Simulation summary

r2SCAN meta-GGA run on YHSe2, neutral Y vacancy in a sheet, 32-atom supercell (remark: doubtful) finished: VBM depth below vacuum = 5.3 eV
SOGGA11 run on Sc2PdAu [P4/mmm], neutral Pd vacancy, 32-atom cell, from the pure elements (remark: doubtful: it includes the strain energy of another functional's geometry) finished: formation energy E_f = 1.7 eV
r2SCAN meta-GGA run on BaHfAs2 [P63/mmc], neutral Ba vacancy, 32-atom supercell, elemental reference states finished: formation energy E_f = 3.7 eV
mBEEF run on RbTlIn2I3Cl [Pm] finished: atomic volume = 45 A^3/atom
DFT (PBEsol) run on ZrIn2 [I41/amd], (001) surface, 6.8 Å film (remark: doubtful) finished: density of states within about 0.2 eV of the Fermi energy = 0.504 states/eV per atom
r2SCAN+SOC run on ScZrP2(11-20) surface [R-3m], slab thickness = 3.7 Å finished: electron work function = 3.7 eV
HSE12s run on LuOBr, Te substituting for Br in a sheet, 12.5% Te (remark: doubtful) finished: cell spin magnetic moment = 1 μ_B, largest on-site spin moment = 0.602 μ_B
SevenNet-l3i5+D3(BJ) (machine-learned potential) run on Li6SnSi2F18 [P3] finished: atomic volume = 10 A^3/atom
HSE06 hybrid DFT run on Ca6GaAl(100) surface [I4/mmm], slab thickness = 5.2 Å finished: electron work function = 2.9 eV
SevenNet-l3i5 (machine-learned potential) run on Li3NbO4 [Pmn21] finished: GH = 27.62 GPa, Young's modulus (Voigt–Reuss–Hill average) = 71.48 GPa, Poisson's ratio (Voigt–Reuss–Hill average) = 0.294, isotropic aggregate VP = 5.491 km/s, aggregate shear-wave velocity VS = 2.967 km/s, θD from the mean sound velocity = 433.6 K
HSE06 hybrid DFT run on stishovite (SiO2) [P42/mnm], Re substituting for Si, 1 in 16 finished: energy of substitution = 6.4 eV
r2SCAN meta-GGA run on BaIn2O4 [I41/amd], P substituting for O, 1 in 16 finished: cell spin magnetic moment = 0.999 μ_B, largest on-site spin moment = 0.319 μ_B
r2SCAN+D3(BJ) run on HfSn3S3Se5 [P3m1] finished: cell parameter a = 3.749 Å, length of lattice vector c = 24.49 Å
HSEsol run on NiPd5Si3 [Amm2] finished: computed band gap = 0.0 eV
r2SCAN meta-GGA run on La3Pt4Zn4 [C2/m], neutral La vacancy (12-fold site), 33-atom supercell finished: density of states within about 0.4 eV of the Fermi energy = 0.468 states/eV per atom
r2SCAN meta-GGA run on SrCu2O2 [I41/amd], B-on-Cu substitution, B doping level: 12.5% finished: length of lattice vector c = 9.647 Å, average nearest-neighbor distance at the 2-coordinate dopant site = 1.390 Å, relative change in volume per atom = 0.195 %
PET-OMat-S (machine-learned potential) run on V3Cu2 [I4/mmm] finished: GH = 57.51 GPa, Young's modulus (Voigt–Reuss–Hill average) = 154.6 GPa, second-order elastic constant C11 = 235.2 GPa, second-order elastic constant C12 = 145.8 GPa, second-order elastic constant C13 = 115.4 GPa, second-order elastic constant C33 = 260.6 GPa
BEEF-vdW run on FeGa3 [P42/mnm], Ta substituting for Fe, 1 in 8 (remark: doubtful: it includes the strain energy of another functional's geometry) finished: energy of substitution = 1.7 eV
MS0 run on Ca2AgAuAs2 [P-6m2], (11-20) surface, 8.8 Å film (remark: doubtful: it includes the strain energy of another functional's geometry) finished: surface energy = 0.9 J/m²
DFT (PBEsol) run on MgV2O4 [I41/amd], Zn-on-vanadium substitution, substituted fraction x = 1/8 finished: density of states within about 0.4 eV of the Fermi energy = 0.591 states/eV per atom, spin polarization around the Fermi energy = 3.15 %, cell spin magnetic moment = 1.417 μ_B, largest on-site spin moment = 1.297 μ_B
r2SCAN meta-GGA run on BaSr3SeTe3 [Amm2] finished: bulk elastic modulus = 36 GPa
HISS run on SrSbS2I [P21/m] finished: average electron effective mass = 0.34 m0
PBEsol+DMFT run on Co4V2SiGe3 [Amm2] finished: largest local d moment surviving at long times in the paramagnet = 2.069 μ_B, largest equal-time local magnetic moment of any d shell = 2.692 μ_B
DFT-LDA run on Cu3Au-type MgPt3 (remark: doubtful: it includes the strain energy of another functional's geometry) finished: formation enthalpy = -0.6 eV/atom; vs experimental value: formation enthalpy -178 kJ/mol (at 298 K, by solution calorimetry)